Simulation summary

HfNbC2 (P-6m2) by MACE-MPA-0 (machine-learned potential) => G<sub>VRH</sub> 79.59 GPa, VRH Young's modulus 215.5 GPa, C<sub>11</sub> 364.2 GPa, C<sub>12</sub> 289.5 GPa, C<sub>13</sub> 118.2 GPa, C<sub>33</sub> 441.6 GPa
tantalum(IV) selenide (TaSe<sub>2</sub>), freestanding sheet, two layers, turned 180°, Se over Ta by SCAN => density of states within about 0.2 eV of the Fermi energy 0.774 states/eV per atom
tungsten(IV) selenide (WSe<sub>2</sub>), freestanding sheet, two layers, turned 180°, Se over Se by LDA => computed minimum direct band gap 1.617 eV
In3GaTeSeS2 (P3m1), 3 + 3 superlattice by optB86b-vdW (remark: doubtful: the gap is so narrow that the bands may be crossed or inverted) => computed band gap E<sub>g</sub> 0.11 eV
Ge<sub>2</sub>SbBiSe<sub>5</sub>, freestanding sheet, two layers, parallel, Se over Sb by r2SCAN+rVV10 (remark: doubtful) => ionisation energy 5.21 eV
Ta<sub>2</sub>NbN<sub>3</sub> (tantalum niobium nitride) (P-6) by r²SCAN (remark: doubtful: it includes the strain energy of another functional's geometry) => formation energy from the elements -1.32 eV/atom
strontium dihydride (SrH<sub>2</sub>) (Fm-3m) by r2SCAN+D3(BJ) => bulk elastic modulus 38 GPa; vs lab value: SrH2 (P63/mmc): bulk modulus 42.4 GPa (extrapolated to zero pressure from above about 7 GPa, at room temperature, by x-ray diffraction under compression, on a powder)
FeRuCo3Ni3 (Pmm2), 2 + 2 superlattice by GGA-PBE => density of states within about 0.4 eV of the Fermi energy 1.143 states/eV per atom, spin polarisation of the electronic states near the Fermi level -27.83 %, largest atomic spin magnetic moment 2.803 μ_B
BaAsP (P6/mmm), 1 + 1 superlattice by PBE+SOC => density of states within about 0.4 eV of the Fermi energy 0.452 states/eV per atom
intermetallic Ag<sub>3</sub>Au<sub>3</sub>In<sub>2</sub> (P-6m2) by GGA-PBEsol => atomic volume 17.8 Å³/atom
dibismuth tritelluride (Bi<sub>2</sub>Te<sub>3</sub>), freestanding sheet, two layers, parallel, Te over Te by r2SCAN+D3(BJ) => ionisation energy 5.30 eV
Zr<sub>2</sub>CN (P4/nmm) by LDA => density of states within about 0.4 eV of the Fermi energy 0.227 states/eV per atom
SiGeN2O (Cm), 1 + 1 superlattice by rSCAN => computed band gap E<sub>g</sub> 3.74 eV
PtSSe, freestanding sheet, two layers, turned 180°, Se over Pt by PBE+D3(BJ) (remark: doubtful) => electron affinity (EA) 5.36 eV
ZnMgCd<sub>2</sub>As<sub>2</sub>I<sub>2</sub> (Pm), 1 + 1 superlattice by AM05 => atomic volume 32.9 Å³/atom
GaSe, sheet, two layers, parallel, Se over a hollow by revPBE+D3(BJ) => electron affinity (EA) 3.84 eV